| Compound | Space group | System | Method | Remark | Result | lab value |
|---|---|---|---|---|---|---|
| reaction Ru(EtCp)(dmpd)* + O* → Ru(cyclo[C(CHCH3)CHCHCHCH])(dmpd)* + OH* on Ru(0001) | - | dmpd: 2,4-dimethylpentadienyl | harmonic transition-state theory on rev-vdW-DF2 | this method missed its lab check on barriers; no saddle, and the path may rise further | log10 of the backward rate constant in s⁻¹ (300 °C, per site at unit coverages) -16.6 | - |
| one Ti atom on free-standing monolayer 1H-MoSe2 with a vacancy of one Mo and all its six Se neighbours | - | - | HSE06+rVV10 on r2SCAN+rVV10 geometries | not checked against measurements; may not be converged; the empty opening is metastable; a trap on the path costs more to leave; leaving the opening costs more; this method shows no barrier at that structure | barrier to pass through the sheet from where it lands -0.03 eV | - |
| a-InGaZnO (In:Ga:Zn = 5:1:3) | - | Zn atom (bonded to 5 O; to 4 O without the defect; 3.66 Å from the defect) at an O vacancy holding one H (charge +1; as H on metal; the missing O was bonded to 3 In and 1 Zn; nearest metals Zn at 1.6 Å, In at 2.1 Å, In at 2.6 Å, Zn at 3.0 Å and In at 3.0 Å) | HSE06 on r2SCAN geometries | such values missed their lab check; a learned potential made the glass | quadrupole coupling C_Q of ⁶⁷Zn 35.2 MHz | - |
| aqueous cleavage of the Sn-O bond of Sn(CH3)(OH)2-OSn(OH)2CH3 (a cluster model of a tin-oxo resist) by HF2⁻ with NH4⁺ | - | 3 further explicit waters, etchant at 1 mol/L, its parts already together, a path on which the metal first binds the new group | r2SCAN-D4/SMD//B3LYP-D4 | this method missed its lab check; the metal has fewer neighbors than in many solids, so may react far more easily than its film; the metal may hold too few waters; ωB97M-V's barriers on metals are below measured ones; forms with a further bridge, which can be much lower, were left out | Gibbs energy barrier at 25 °C (largest rise from the reactants or any minimum reached first) 41.8 kJ/mol; log10 of the Eyring rate per bond in s⁻¹ (25 °C, 1 mol/L of preassociated etchant) 5.5 | - |
| hydroxylated monoclinic HfO2(-111) surface (2.3 terminal OH/nm², 2.3 bridging OH/nm²) | - | Cl atom (in Cl4Mo; bonded to Mo) of the adsorbed product of the step O-H* + MoCl5 → O-MoCl4* + HCl, coverage 0.76 per nm² | r2SCAN+rVV10 | the product may have lower forms | bond length Cl-Mo 2.29 Å; height above the adsorbate-free surface's top heavy atom 3.2 Å | - |
| Si-Si oxidation by H2O2(aq) at SiH(OH)-Si (edge of H-passivated Si10 cage, Si(100) cluster model) | - | 3 further explicit waters, etchant at 1 mol/L, multistep oxidation | r2SCAN-D4/SMD//B3LYP-D4 | this method missed its lab check | Gibbs energy barrier at 25 °C (largest rise from the reactants or any minimum reached first) 62.1 kJ/mol; log10 of the Eyring rate per bond in s⁻¹ (25 °C, 1 mol/L of etchant) 1.9 | - |
| gaseous SnCl4(NHMe2)⁻ | - | doublet, anion of: tetrachloro(dimethylamine)tin | ωB97X-D3(BJ) | - | shortest Sn-Cl distance (center to ligand) 2.395 Å; longest Sn-Cl distance (center to ligand) 2.559 Å; Sn-N distance 2.509 Å; smallest Cl-Sn-Cl angle 96 degrees; largest Cl-Sn-Cl angle 153 degrees; smallest Cl-Sn-N angle 77 degrees | - |
| AlF3 (amorphous) | - | reaction AlI3* → Al vacancy + AlI3(g) at a top Al atom (originally bonded to 5 F), 1.39 nm² cell | ωB97M-V//r2SCAN+rVV10 | not checked against measurements; a state may be metastable; one site of one small amorphous model | desorption energy of the etch product 2.56 eV | - |
| NbSi2(10-12) slab with one Sn atom substituted at the Nb site 4.1 Å below its Si-terminated surface | - | - | rev-vdW-DF2 | - | height of Sn above the clean surface's top atoms -4.07 Å; displacement of Sn from the lattice site 0.08 Å; distance from Sn to the nearest Si 2.75 Å; distance from Sn to the nearest Nb 3.01 Å; Bader charge of Sn 0.25 e; largest displacement of a host atom 0.32 Å | - |
| Si2Cl6 adsorbed on Si-terminated CoSi2(111) precovered with 2.0 Co(Cp) per nm² | - | 1.49 nm² cell | optB88-vdW//rev-vdW-DF2 | the same calculation in rev-vdW-DF2 missed its lab check on clean surfaces; the clean surface's cell may differ in width | change in adsorption energy from the clean surface (positive if weaker) -0.24 eV | - |
| elementary step CHCHCHCHC(CH)O* + * → CHCHCHCHC(C)O* + H* on Ir(211) | - | - | RPBE//rev-vdW-DF2 | not checked against measurements | reaction energy (each species adsorbed separately) -0.31 eV | - |
| orthorhombic IrSi (101) surface | Pnma, #62 | outer planes as cut: Si/Si/Si/Ir2 at depths of 0.0/1.0/1.5/1.7 Å, axes: 5.6 × 3.3 × 6.3 Å | RPBE//rev-vdW-DF2 | not checked against measurements | work function 4.9 eV | IrSi (Pnma): work function = 5.08 eV (photoemission in UHV) |
| [Pd(NH3)2(OH)(H2O)]⁺ cation in water | - | square planar, singlet | B3LYP-D4/C-PCM with no outer waters | - | highest harmonic wavenumber 3798 cm-1 | - |
| the gas-phase dissociation WCl5(OMe2)⁻ → WCl4(OMe2) + Cl⁻ | - | - | ωB97M-V//ωB97X-D3(BJ) | not checked against measurements; far from the other functionals | dissociation energy at 0 K 2.41 eV | - |
| AlAs | - | Co substitutional on Al, in its lowest form at each charge | HSE06 | not checked against measurements | change in formation energy at a hydrostatic volume change of -1.5% (charge 0) -11 meV; change in formation energy at a hydrostatic volume change of +1.5% (charge 0) 9 meV; change in formation energy at -2% biaxial strain in the (001) plane in the most favourable orientation (charge 0) -101 meV; change in formation energy at +2% biaxial strain in the (001) plane in the most favourable orientation (charge 0) -86 meV; change in formation energy at -1% strain under uniaxial stress along [110] in the most favourable orientation (charge 0) -54 meV; change in formation energy at +1% strain under uniaxial stress along [110] in the most favourable orientation (charge 0) -19 meV | - |
| gas-phase reaction C6H5NH2 + Si(NH2)(OSiH3)3 → NH3 + Si(OSiH3)3(NHC6H5) | - | second reactant: a molecular model of an amino group on oxide; surface modeled: silicon oxynitride | transition-state theory with Eckart tunneling on PW6B95-D3(BJ)//ωB97X-D3(BJ) | not checked against measurements | log10 of the rate constant in cm³ molecule⁻¹ s⁻¹ (100 °C, high-pressure limit) -33.2; log10 of the rate constant in cm³ molecule⁻¹ s⁻¹ (200 °C, high-pressure limit) -30.1; log10 of the rate constant in cm³ molecule⁻¹ s⁻¹ (300 °C, high-pressure limit) -28.0; log10 of the rate constant in cm³ molecule⁻¹ s⁻¹ (400 °C, high-pressure limit) -26.4 | - |
| cubic RuSi | Pm-3m, #221 | freestanding 1.24-nm-thick (110)-oriented thin film, 6 atomic layers, 300 K, current along [1-10] | r²SCAN | not checked against measurements | ballistic conductance per width 7.73 G₀/nm; ballistic conductance per cross-sectional area 0.484 ×10¹⁵ S/m²; ratio to the bulk's ballistic conductance per area 1.12; ratio to the bulk's conductivity (at the same constant relaxation time) 0.835 | - |
| Ni3Si | Pm-3m | B trapped at a vacancy of Si | RPBE on rescaled r2SCAN geometries | not checked against measurements | log10 of the vacancies per host atom needed to trap half of the B (100 °C) -27.5; log10 of the vacancies per host atom needed to trap half of the B (400 °C) -16.5; log10 of the vacancies per host atom needed to trap half of the B (800 °C) -11.5 | - |
| peroxide defect formed by hole self-trapping (charge state +2) in amorphous In-Ga-Zn-O (In:Ga:Zn = 2:1:2) | - | Fermi level at the conduction band minimum, against the perfect film | DD-PBE0 | a learned potential made the glass; not checked against measurements, and a related check on crystals missed | standard deviation over sites at the top of the valence band of the formation energy (charge +2) 0.55 eV | - |
| bare (0001) surface of α-Al2O3 | - | C atom (bonded to 3 H and Si; C-Si 1.88 Å) of intact adsorbed SiMe2(NMe2)2, coverage 0.73 per nm² | r2SCAN+rVV10 | at best metastable, as a reacted form is lower | bond length C-H 1.09 Å; height above the adsorbate-free surface's top heavy atom 4.7 Å | - |
| outward hopping of O atoms at the Al-terminated (001) facet of θ-CuAl2 | - | 1.4 O atoms/nm², from its most stable site 2.15 to 5 Å deep to that up to 2.15 Å deep | r2SCAN+rVV10 on rescaled rev-vdW-DF2 geometries | not checked against measurements | overall barrier (without zero-point energy) 1.37 eV | - |
| a-InGaZnO (In:Ga:Zn = 4:2:3) | - | Zn atom (bonded to 4 O; 3.87 Å from the defect) at interstitial H (charge -1; as H on metal; nearest metals Zn at 1.7 Å, In at 2.0 Å, Ga at 2.5 Å, Zn at 3.0 Å and In at 3.1 Å) | r²SCAN | not checked against measurements; a learned potential made the glass; usually not the lowest form at this charge; includes a lasting rearrangement of the glass; without the cell's charged background, about 0.2 eV higher per unit of positive charge; with the core hole its sign may differ | initial-state Zn 1s binding-energy shift (relative to its element's mean in the defect-free film) 0.02 eV; initial-state Zn 1s binding-energy shift (relative to the same atom without the defect) -0.06 eV | - |
| bixbyite In2O3 | - | Zn interstitial defect, charge +2, no free-carrier scattering, 1e20 defects/cm³ | r2SCAN + T-matrix and Boltzmann transport | this method missed its lab check on dopants that give free carriers; the defect's scattering is probably a little low | mean phonon-defect scattering rate (0.5 THz) 0.17 ns⁻¹; mean phonon-defect scattering rate (1 THz) 3.9 ns⁻¹; mean phonon-defect scattering rate (1.5 THz) 47 ns⁻¹; mean phonon-defect scattering rate (2 THz) 190 ns⁻¹; mean phonon-defect scattering rate (3 THz) 120 ns⁻¹; mean phonon-defect scattering rate (4 THz) 110 ns⁻¹ | - |
| Ge–H bond oxidation in GeH(GeH3)(OH)-H (Ge cluster model) by aqueous HO2⁻ | - | 3 further explicit waters, etchant at 1 mol/L, multistep oxidation | B3LYP-D4/C-PCM | this method missed its lab check; ωB97M-V's barriers for Ge and SiGe are far above those from measured etch rates | Gibbs energy rise at 25 °C (between the two points that set ωB97M-V's barrier) 100.6 kJ/mol | - |